Calculated properties

[WC] NaMo₂O₄ in I4₁/amd, tetragonal: magnetic moment = 0.0 μB/atom
[revPBE] Ir2Au2Ga3Sn3 in Pm (remark: doubtful: it includes the strain energy of another functional's geometry): formation energy = -0.1 eV/atom
[DFT-PBEsol] SrIn₂Ag in P4/mmm, tetragonal, uniaxial strain ε = -1.5% along [100] (remark: doubtful): energy relative to the unstrained cell = 1.019 meV/atom
[PBE+D3(BJ)] GaTe, two-dimensional structure, biaxial strain ε_∥ = -0.75%: lowest optical phonon at the zone centre (negative if imaginary) = 43.30 cm⁻¹
[DFT-PBE] HfO₂ in P4₂/nmc, tetragonal (remark: doubtful): theoretical smallest direct gap = 4.756 eV [experiment: HfO2 (phase not stated): smallest direct gap 5.9 eV]
[DFT-PBE] Sr₂BiNbSe₆ in P4/mmm, tetragonal: theoretical band gap = 0.0 eV
[DFT-HSE06] ordered Cd₀.₈Hg₀.₂Se in I4̄m2, tetragonal: theoretical smallest direct gap = 1.108 eV
[PBE+D3] ordered Cs₀.₅K₀.₅F in P4/mmm, tetragonal: electron effective mass = 0.48 m_e
[DFT-PBE] ordered Mg₀.₇₅Hg₀.₂₅F₂ in C2/m, monoclinic: volume = 13 Å³/atom
[DFT-PBE] Ag₄HfS₄ in I4̄2m, tetragonal: hole mass (harmonic mean over directions) = 2.018 m_e
[DFT-PBEsol] Bi₂Te₃, two-dimensional structure: electron affinity = 4.4 eV
[DFT-PBE] MnFe₄Pt₂Pd₃ in Pm, monoclinic, lattice parameters set to MnFe₄Pt₂Ni₃ values: density of states within about 0.2 eV of the Fermi level = 0.701 states/eV per atom, spin polarisation near the Fermi level = -27.92 %, largest spin moment on one atom = 3.326 μB
[PET-OMat-S (machine-learned potential)] ZnGeN₂ in Ima2, orthorhombic: lowest optical phonon at the zone centre (negative if imaginary) = -167.9 cm⁻¹
[DFT-r2SCAN] Ac₂ZnPb in Fm3̄m, cubic: density of states within about 0.2 eV of the Fermi level = 0.853 states/eV per atom, mean Fermi velocity = 4.060 10⁵ m/s, shear modulus (Hill average) = 17.04 GPa, Young's modulus (Hill average) = 45.33 GPa, elastic constant C11 = 58.49 GPa, elastic constant C12 = 37.59 GPa
[HSE06@PBE] A-type Y2O3 in P-3m1, +2% biaxial strain in the (10-10) plane, other dimensions held: theoretical band gap = 5.9 eV [experiment: unstrained Y2O3 (cubic, Ia-3): band gap 5.6 eV]
[Stillinger-Weber (force field)] CdZnSeTe in Pm, +1% biaxial strain in the (001) plane: volume = 28 Å³/atom
[DFT-r2SCAN] Sr2VRuO6 in P-1: magnetic moment = 0.2 μB/atom
[GW (G0W0@PBE)] 2H-SiC, (0001)-plane biaxial strain: +3%: theoretical smallest direct gap = 4.516 eV [experiment: unstrained SiC (cubic, F-43m): smallest direct gap 6.0 eV (300 K)]
[DFT-PBEsol] A15 V3As in Pm-3n, +1.5% biaxial strain in the (110) plane: density = 7.259 g/cm³, mean distance to the nearest neighbour = 2.409 Å, shortest distance from As to its first shell of neighbours = 2.600 Å, longest distance from As to its first shell of neighbours = 2.644 Å, strain normal to the (110) plane = -1.072 %
[DFT-PBEsol] Au₂Pt in P6₃/mmc, hexagonal: density = 19.67 g/cm³, mean distance to the nearest neighbour = 2.675 Å, lattice constant a = 4.578 Å, lattice constant c = 5.481 Å, mean distance from the Pt site to its 11 nearest neighbours = 2.843 Å
[DFT-PBEsol] Y₂AlVO₇ in Cm, monoclinic (remark: doubtful): electron effective mass = 3.48 m_e
[DFT-PBEsol] Ho₂O₂Te in P3̄m1, trigonal (remark: doubtful): density of states within about 0.2 eV of the Fermi level = 1.179 states/eV per atom, spin polarisation near the Fermi level = -88.81 %
[PET-OMat-S+D3(BJ) (machine-learned potential)] Ga₂O₃ in R3m, rhombohedral: volume = 10 Å³/atom [experiment: Ga2O3 (C2/m): volume 10.44 Å³/atom (273 K, diffraction)]
[DFT (LDA)] SrAl₂TiO₆ in I4̄2m, tetragonal: hole mass (harmonic mean over directions) = 0.991 m_e
[DFT-PBEsol] ScNbO₄ in P4̄m2, tetragonal, at a pressure of 3 GPa: lattice constant a = 3.468 Å, lattice constant c = 5.117 Å, density = 5.446 g/cm³, mean distance to the nearest neighbour = 2.003 Å, shortest distance from O to its first shell of neighbours = 1.966 Å, longest distance from O to its first shell of neighbours = 2.039 Å
[DFT-PBEsol] β-quartz SiO₂, (0001)-plane biaxial strain: -3%: strain normal to the (0001) plane = 3.473 %
[GFN1-xTB (tight binding)] Mo4Se5S3 in Cm, +0.5% uniaxial strain along [010]: volume = 19 Å³/atom
[DFT-PBE] Fe3Pt3PdNi5 in Pm, +1.5% uniaxial strain along [100], other dimensions held: density of states within about 0.4 eV of the Fermi level = 0.947 states/eV per atom, spin polarisation near the Fermi level = -54.65 %, largest spin moment on one atom = 3.100 μB, energy relative to the unstrained cell = 2.624 meV/atom, uniaxial stress, positive in tension = 4.524 GPa
[DFT-PBEsol] Bi₃SbTe₆, two-dimensional structure, biaxial strain ε_∥ = +3.2%: electron effective mass = 0.08 m_e
[vdW-DF-cx] C15 ZrNi₂: density of states within about 0.2 eV of the Fermi level = 1.020 states/eV per atom
[HSE06@PBE] LuYAl2O6 in P4/mmm: theoretical smallest direct gap = 5.509 eV
[DFT-PBEsol] Ga3AlO6 in Cm, -1.5% uniaxial strain along [001]: longest distance from Ga to its first shell of neighbours = 2.082 Å, mean transverse strain = 0.497 %